Calculated properties

1. Cu3SnTe4 (space group I-42m), no spin: r²SCAN+rVV10 V/N 27.1 A^3/atom
2. ZnMn$_3$ (space group No. 123): r2SCAN meta-GGA magnetic moment per atom 0.94 Bohr magnetons per atom
3. SnMnO$_4$ (space group No. 109): r2SCAN meta-GGA enthalpy of formation -1.87 eV/atom
4. Ti2Nb3Se6 (space group P63/mcm): vdW-DF3-opt2 enthalpy of formation -0.95 eV/atom
5. AlCd$_4$PTe$_4$ (space group No. 113): r²SCAN+rVV10 theoretical density 5.35 g cm⁻³, formation energy ΔE$_{cp}$ relative to the most competing phases 50 meV/atom, cohesive energy (E$_{coh}$) 2.77 eV/atom
6. Ga$_3$Ru$_4$Cr (space group No. 139): r2SCAN meta-GGA magnetic moment per atom 0.17 Bohr magnetons per atom
7. Li$_9$Fe$_6$VP$_8$O$_{32}$ (space group No. 6), element: Li: HSE06 hybrid DFT average binding energy of lithium to the host lattice 3.79 eV, average voltage for full Li extraction 3.79 V, volume expansion on Li insertion, relative to the empty host 4.0 %, energy above competing phases after complete Li removal 106 meV/atom, theoretical E$_g$ of the Li-free host 0.73 eV
8. PtBaI$_4$ (space group No. 140), (001)-oriented surface: r2SCAN meta-GGA (remark: may be polar) specific surface energy 0.87 J m-2
9. SnAlF$_7$ (space group No. 74): r2SCAN meta-GGA (remark: the crystal is unstable) F$_2$ release energy 4.99 eV per molecule
10. P$_2$O$_5$ (space group No. 82): r2SCAN meta-GGA V/N 13.4 A^3/atom [experiment: P2O5 (Pnma): volume 11.50 Å³/atom (233 K, diffraction)]
11. Ir$_2$NiO$_5$ (space group No. 9): r²SCAN+U maximum atomic magnetic moment μ$_{max}$ 1.63 μ_B, magnetic polarization J 0.00 T, energy by which FM order is favored over the best competing order -20 meV per magnetic atom
12. SnBiTe$_3$ (space group No. 148): r²SCAN+rVV10 (remark: without spin-orbit coupling) theoretical E$_{gap}$ 0.41 eV
13. SrCaSi2F12 (space group P-42m): r2SCAN meta-GGA theoretical E$_{gap}$ 8.42 eV
14. U2TiC2 (space group P2/c): r2SCAN meta-GGA enthalpy of formation -0.48 eV/atom
15. VHf$_4$O$_8$ (space group No. 59): r2SCAN meta-GGA magnetic moment per atom 0.00 Bohr magnetons per atom
16. FeMn (space group No. 74), (010)-oriented surface: r2SCAN meta-GGA work function 4.22 eV
17. Ta2WSi (space group P42/nbc), (310) surface: r2SCAN meta-GGA work function 4.05 eV
18. GdLa$_5$O$_8$ (space group No. 156), (0001)-oriented surface: r2SCAN meta-GGA specific surface energy 0.60 J m-2
19. Ti4Mn4H (space group I4/mmm): r2SCAN meta-GGA V/N 12.9 A^3/atom
20. CuLaBa$_3$As$_4$ (space group No. 13), spin-paired calculation: r2SCAN meta-GGA enthalpy of formation -1.23 eV/atom
21. Zr$_2$CrAsSe$_4$ (space group No. 156): r²SCAN+rVV10 V/N 23.3 A^3/atom
22. ZnFe$_4$V$_2$Si (space group No. 123), (112)-oriented surface: r2SCAN meta-GGA specific surface energy 2.31 J m-2
23. Ga2RuO5 (space group P2/m): r2SCAN meta-GGA magnetic moment per atom 0.00 Bohr magnetons per atom
24. Zn$_5$O$_4$ (space group No. 82): r2SCAN meta-GGA theoretical density 6.15 g cm⁻³, formation energy ΔE$_{cp}$ relative to the most competing phases 70 meV/atom, cohesive energy (E$_{coh}$) 3.47 eV/atom